{"formula": "orthorhombic RhTmSb", "sg": "Pnma", "xc": "RPBE", "remark": "−0.07 eV and −0.32 eV on other faces", "adsorption energy of N by RPBE [eV]": -1.55}
{"formula": "Ge", "case": "point defect Ag_i", "xc": "the study of a defect (r2SCAN, against HSE06's band edges)", "defect's formation energy in mid-gap, under the growth that favours it [eV]": 2.51, "interstitial's formation energy in mid-gap, from its element [eV]": 2.51}
{"formula": "cubic Pd3LaO4", "sg": "Pm-3n", "xc": "r2SCAN", "density [g/cm³]": 8.38, "energy above competing phases [meV/atom]": 31, "cohesive energy [eV/atom]": 4.99, "states at Fermi level [per eV per atom]": 0.39}
{"formula": "rhombohedral Al3ReY2(11-23) slab", "sg": "R-3m", "xc": "r2SCAN+rVV10", "work function [eV]": 3.75}
{"formula": "tetragonal CdCo2Lu3", "sg": "P4/mmm", "xc": "r2SCAN", "formation energy [eV/atom]": -0.28}
{"formula": "tetragonal Pd5ScSb", "sg": "P4/mmm", "xc": "r2SCAN", "shear modulus [GPa]": 55, "Young's modulus [GPa]": 147}
{"formula": "hexagonal GaInS3", "sg": "P61", "xc": "r2SCAN+rVV10", "net magnetic moment [μB/atom]": 0.00}
{"formula": "ThCr2Si2-type Co2NpSi2", "xc": "r2SCAN", "largest atomic moment [μB]": 3.50, "magnetisation [T]": 0.00, "size of the spin polarisation at Fermi level [%]": 0.00, "lead of parallel spins over the best other order [meV per magnetic atom]": -15}
{"formula": "orthorhombic Al2Pd5Si(041) slab", "sg": "Pbam", "xc": "r2SCAN", "surface energy [J/m2]": 1.47}
{"formula": "Y4Cu2AuSb8", "sg": "P-4m2", "xc": "r2SCAN+rVV10", "volume [Å³/atom]": 24.2}
{"formula": "monoclinic MoCoCa2O6", "sg": "P21/c", "xc": "r2SCAN+U (on a learned potential's structures, which DFT didn't relax again where its forces were small, with any size correction from that potential's own relaxations)", "migration barrier for interstitial Cu along the easiest path [eV]": 0.491}
{"formula": "tetragonal ordered InAs0.5P0.5", "sg": "P-4m2", "case": "point defect Ag_i", "xc": "r2SCAN+rVV10", "remark": "sensitive to the k-mesh, may include the filling of a band", "binding energy of one added Ag atom [eV]": -2.06}
{"formula": "monoclinic HgCu2GeSeS3", "sg": "Cm", "xc": "HSE06", "calculated least direct gap [eV]": 1.02, "calculated band gap with spin-orbit coupling [eV]": 1.01, "density [g/cm³]": 5.70, "energy above competing phases [meV/atom]": 12}
{"formula": "β-Ga2Se3", "case": "point defect Ag_i", "xc": "r2SCAN", "remark": "may include the filling of a band", "binding energy of one added Ag atom [eV]": -1.26}
{"formula": "monoclinic KSH", "sg": "P21/m", "xc": "r2SCAN+rVV10", "net magnetic moment [μB/atom]": 0.00}
{"formula": "AlB2-type HfB2", "sg": "P6/mmm", "case": "(10-11) surface", "xc": "r2SCAN", "adsorption energy of whole N2 in r2SCAN [eV]": -0.59}
{"formula": "hexagonal NiCeGe(11-24) slab", "sg": "P63/mmc", "xc": "r2SCAN", "surface energy [J/m2]": 1.28}
{"formula": "tetragonal TiYGe", "sg": "I4/mmm", "case": "nonmagnetic calculation", "xc": "r2SCAN+rVV10", "formation energy [eV/atom]": -0.75}
{"formula": "rhombohedral Sr3Sb2Te2S4", "sg": "R-3m", "xc": "r2SCAN+rVV10", "bulk modulus [GPa]": 39}
{"formula": "SrYGa3O7", "sg": "Cmm2", "xc": "the study of doping limits (r2SCAN, against HSE06's band edges)", "n-type doping limit below the conduction-band bottom [eV]": 1.39}
{"formula": "orthorhombic NbTi7Al16O40", "sg": "Fmm2", "xc": "r2SCAN", "remark": "the magnetic order is undecided", "largest atomic moment [μB]": 0.22, "magnetisation [T]": 0.02, "lead of parallel spins over the best other order [meV per magnetic atom]": 0.0}
{"formula": "orthorhombic PbCaO3(010) slab", "xc": "r2SCAN", "surface energy [J/m2]": 1.06}
{"formula": "tetragonal ordered Mg0.5Cd0.5GeP2", "sg": "I-4", "case": "point defect C_P", "xc": "r2SCAN, against HSE06's band edges", "defect's donor level, below the conduction-band bottom [eV]": 2.06, "defect's acceptor level, above the valence-band top [eV]": 0.12, "defect's deepest level, from the nearer band edge [eV]": 0.12}
{"formula": "monoclinic Bi2Sr2O2S3", "sg": "C2/m", "xc": "a fit to the RPA's screening (on r2SCAN's bands)", "inverse range of the screening [Å⁻¹]": 1.23}
{"formula": "ErNiIr", "sg": "Imma", "case": "(103) surface, no spin", "xc": "r2SCAN", "surface energy [J/m2]": 2.03}
{"formula": "tetragonal BiMgK(001) slab", "sg": "P4/nmm", "xc": "r2SCAN", "ionization energy [eV]": 2.30}
{"formula": "trigonal ordered AgIn0.5Ga0.5O2", "sg": "P-3m1", "xc": "r2SCAN", "density [g/cm³]": 7.23, "energy above competing phases [meV/atom]": 49, "cohesive energy [eV/atom]": 4.08}
{"formula": "TaWN2", "sg": "P-6m2", "xc": "r2SCAN", "net magnetic moment [μB/atom]": 0.00}
{"formula": "HfZr4C5", "sg": "I4/mmm", "case": "(110) surface", "xc": "PBEsol", "work function [eV]": 4.19}
{"formula": "tetragonal ordered Cd0.5Zn0.5Se", "sg": "P-4m2", "xc": "r2SCAN+rVV10", "calculated band gap [eV]": 1.30, "observed": "Cd0.5Zn0.5Se (alloy, F-43m): band gap = 2.1 eV (experimental value quoted from Adachi's 2009 compilation)"}
{"formula": "orthorhombic NiHo2Si3(110) slab", "sg": "Fmmm", "case": "nonmagnetic calculation", "xc": "r2SCAN", "surface energy [J/m2]": 1.45}
{"formula": "tetragonal CuAg2SbSe4(101) slab", "sg": "I-42m", "xc": "r2SCAN+rVV10", "surface energy [J/m2]": 0.38}